DFT results

formula & symmetry & system & functional & remark & result & measured \\
\hline
Ga$_{2}$SiS (110) surface & #122 & d$_{slab}$ = 9.8 Å & PBEsol & - & surface energy γ 0.7 J/m² & - \\
ZnHgSeTe & #156 & Vac$_{Zn}$ (q = 0) defect (next to 3 Se and 1 Te), 32-atom supercell & r2SCAN & - & average outward breathing displacement of the defect's nearest neighbours -0.037 angstrom; largest displacement of a host atom 0.190 angstrom & - \\
Zr3Fe2Rh & P4/mmm & - & r2SCAN & - & N(E) within ~0.4 eV of E$_{F}$ 0.694 states/eV per atom; spin polarization ratio near the Fermi energy -1.82 %; maximum spin magnetic moment on a single atom 1.663 μ_B & - \\
AlZn$_{4}$ (0001) surface & #166 & d$_{slab}$ = 10.9 Å & MACE-MPA-0 (machine-learned potential) & - & surface energy γ 0.6 J/m² & - \\
La2BiO2 & Fmmm & - & HSE06 & - & calculated energy gap 0.0 eV & - \\
zircon VLuO$_{4}$ & - & P$_{O}$ defect, x_P = 12.5% & SCAN & - & calculated widest DOS gap near the Fermi level E$_{F}$ 0.766 eV; calculated energy of the lowest unoccupied state relative to the highest occupied state 0.766 eV & undoped VLuO4 (I41/amd): band gap 3.87 eV (luminescence excitation spectra) \\
Be2ZnTe3 & Cc & neutral Be vacancy (site 2 of 2), 36-atom cell & r2SCAN & doubtful: the moment doesn't fit the electron count, so bands are partly filled on this k-mesh & total magnetization of the cell 1.222 μ_B; maximum spin magnetic moment on a single atom 0.115 μ_B & - \\
V$_{2}$ZnO$_{6}$ & #5 & - & PBEsol & - & formation energy from the elements -2.2 eV/atom & - \\
Ca4CdAg3 & Im-3m & - & r2SCAN & - & N(E) within ~0.4 eV of E$_{F}$ 0.676 states/eV per atom; enthalpy of mixing ΔH$_{mix}$ from the Pm$\bar{3}$m end members CaAg and CaCd 15.27 meV/atom & - \\
InRh$_{3}$Mg$_{2}$ & #65 & Mg$_{Rh}$ (q = 0) defect (next to 4 In and 4 Mg), 54-atom supercell, referenced to the pure elements & PET-MAD-S 1.6 (machine-learned potential) & - & defect formation enthalpy ΔH$_{f}$ 0.6 eV & - \\
Ta$_{3}$B$_{2}$ & #127 & Sc$_{Ta}$ defect (12-fold site), sublattice concentration 1/18 & PBEsol & - & N(E) within ~0.4 eV of E$_{F}$ 0.349 states/eV per atom & - \\
AuTa$_{4}$SiC$_{2}$ & #187 & Cd$_{Au}$ defect, sublattice concentration 1/4 & r2SCAN & - & energy of substitution 0.6 eV & - \\
Ir$_{3}$Mo & #194 & Fe$_{Mo}$ defect, sublattice concentration 1/6 & PBEsol & - & energy of substitution 1.1 eV & - \\
Al2GaInNP3 & Cm & - & SOGGA11 & doubtful: it includes the strain energy of another functional's geometry & formation energy from the elements -0.3 eV/atom & - \\
MgCaSi & #129 & - & HSE06 & - & a-axis length 4.378 angstrom; c 7.301 angstrom; ρ 2.194 g/cm³; mean distance to the closest neighbouring atom 2.873 angstrom; mean Si–neighbor distance (9 nearest neighbors) 2.997 angstrom & - \\
TiHf$_{2}$Te$_{6}$ & #148 & two-dimensional structure, 1-layer-thick film & PBEsol & doubtful & WF 4.8 eV & - \\